In the lab, Mn3Si2Te6 (P-31c) shows an ordered moment of 4.55 μB (for Mn, neutron diffraction). hybrid DFT (HSE06) gives Mn3Si2Te6 (space group P-31c) (remark: not the ground state) a theoretical max. energy gap near EF of 0.849 eV, a theoretical HOMO-LUMO gap of 0.849 eV and a largest local spin magnetic moment μ_spin of 4.694 μ_B.